Formula  Space group  Case  Method  Remark  Result  measured
HfTaTi2O8  C2/m  -  r2SCAN  -  average Ti-site bond length (6 nearest neighbors) 2.010 Å  -
TaNb3AsP3  Cm  -  PET-MAD-S 1.6 (machine-learned potential)  without LO-TO splitting  highest optical phonon frequency at Γ 378 1/cm  -
Hf₂VSSe₅  P3m1  -  r2SCAN+D3(BJ)  -  magnetic moment 0.12 Bohr magnetons per atom  -
BaAlCuTe₂Se  Cmc2₁  -  PET-OMat-S (machine-learned potential)  -  modulus of rigidity (Hill average) 10.01 GPa; E_VRH 25.58 GPa; ν_H 0.277; longitudinal wave speed c_L in a polycrystal 2.408 km s⁻¹; isotropic aggregate V_S 1.337 km s⁻¹; Debye temperature from elastic wave velocities 146.4 K  -
Nb₂VAu₂  I4/mmm  -  PBEsol  -  V/N 16.4 A^3/atom  -
Cr3Si-type V₃Ge  -  ε_[110] = +1%, uniaxial  HSE06  doubtful: the cells may differ in a second way, such as a distortion that only some of them made, so their differences needn't come from the stated change  V/N 13.1 A^3/atom  unstrained V3Ge (Pm-3n): volume = 13.69 Å³/atom (diffraction)
Cd₂Al₂SiGeO₈F₂  C2  ε_[010] = -1.6%, uniaxial  r2SCAN  -  V/N 10.9 A^3/atom  -
MoCo₃Si₂  P4/mmm  -  LDA  -  average DOS within approximately ±0.2 eV of the Fermi level 1.028 states/eV per atom; maximum atom-resolved spin moment 0.000 μ_B  -
Al₂SbP  I4̄2d  -  r2SCAN  -  median energy of optical transitions 4.483 eV  -
LiICl₂  P6₃/mmc  at p = 2 GPa  N12-SX  -  conduction-band effective mass 0.52 m₀  -
LaNiAl  P6̄m2  -  r2SCAN  -  V/N 22.0 A^3/atom  -
Sr₂Ca₂SiGe  Imma  -  HSE06  -  calculated electronic band gap 0.86 eV  -
NiAsO₂  P1  ferromagnetically ordered  r2SCAN  -  calculated electronic band gap 0.50 eV  -
NaMnAs  P4/nmm  at 4.5 GPa  r2SCAN  doubtful: it relaxed to a cell whose proportions differ from the given one's by over 8%  isotropic aggregate V_S 2.508 km s⁻¹; Debye temperature from elastic wave velocities 310.3 K  -
ZrTaMo₆  Amm2  -  HSE06  -  V/N 16.3 A^3/atom  -
Pd6AlBi  Amm2  -  PET-OMat-S (machine-learned potential)  -  V/N 16.3 A^3/atom  -
Cd₆S₅Se  R3m  at p = 0.5 GPa  BLYP+D3(BJ)  -  harmonic average of the effective mass of holes over crystal directions 0.377 m₀  -
Ti4InSnC2  P-6m2  -  HSE06  -  C33 287.8 GPa; C44 104.9 GPa; ν_H 0.201; longitudinal wave speed c_L in a polycrystal 6.844 km s⁻¹; isotropic aggregate V_S 4.189 km s⁻¹; Debye temperature from elastic wave velocities 561.5 K  -
ZrSn₂PtSe₈  P2/m  -  PET-OMat-S+D3(BJ) (machine-learned potential)  -  enthalpy of formation -0.57 eV/atom  -
BaCuO6I  P-31c  -  WC  doubtful: it includes the strain energy of another functional's geometry  total energy with respect to the P312-ordered phase -0.698 meV per atom  -
B1 GaN  -  -  r2SCAN  -  modulus of rigidity (Hill average) 162.7 GPa; E_VRH 399.4 GPa; C11 369.0 GPa; C12 181.3 GPa; C44 235.3 GPa  GaN (P63mc): Young's modulus = 290 GPa; GaN (hexagonal, P63mc): shear modulus = 121 GPa (Voigt average of measured single-crystal stiffnesses)
Ba₃CdO₄  Amm2  at the lattice parameters of Ba₃PbO₄  Hartree-Fock  -  median energy of optical transitions 17.31 eV  -
SiSSe  Pmm2  -  LDA  -  V/N 21.5 A^3/atom  -
B2 TiRu  -  -1.5% [111] uniaxial strain, lateral dimensions fixed  r2SCAN  -  average nearest-neighbour interatomic distance 2.619 Å; minimum first-shell coordination distance d_min of Ru 2.619 Å; maximum first-shell Ru–neighbour separation r_max 2.654 Å  -
CaPb2S3  P-3m1  -  r2SCAN  -  Debye temperature from elastic wave velocities 268.3 K  -
LiNbIrGa  F4̄3m  -  PET-OMAD-S (machine-learned potential)  -  longitudinal wave speed c_L in a polycrystal 4.866 km s⁻¹; isotropic aggregate V_S 2.454 km s⁻¹; Debye temperature from elastic wave velocities 338.1 K  -
Rb₄PtAs₂  R3̄m  at p = 3 GPa  PBEsol  -  average DOS within approximately ±0.2 eV of the Fermi level 0.862 states/eV per atom  -
half-Heusler TiPtGe  -  ε_[110] = +0.75%, uniaxial  PBEsol  doubtful  conduction-band effective mass 0.54 m₀  -
Sc6FeAl2  P-62m  -  SOGGA  -  V/N 20.1 A^3/atom  -
Mn₅Ga₂Si  I4/mmm  -  PBEsol  doubtful: the cells may be in different spin or electronic states, so their differences needn't come from the stated change  average DOS within approximately ±0.4 eV of the Fermi level 0.708 states/eV per atom; maximum atom-resolved spin moment 2.483 μ_B  -
In₂Ga₅N₇  R3m  -  r2SCAN  -  calculated minimum vertical band gap 0.566 eV  -
Ag₅Au₂SnSb  Imm2  -  PBEsol  -  ρ 11.30 g cm⁻³; average nearest-neighbour interatomic distance 2.818 Å; lattice constant a 4.813 Å; unit cell dimension b 8.744 Å; lattice parameter c 8.193 Å; mean first-shell distance at the Ag site 2.908 Å  -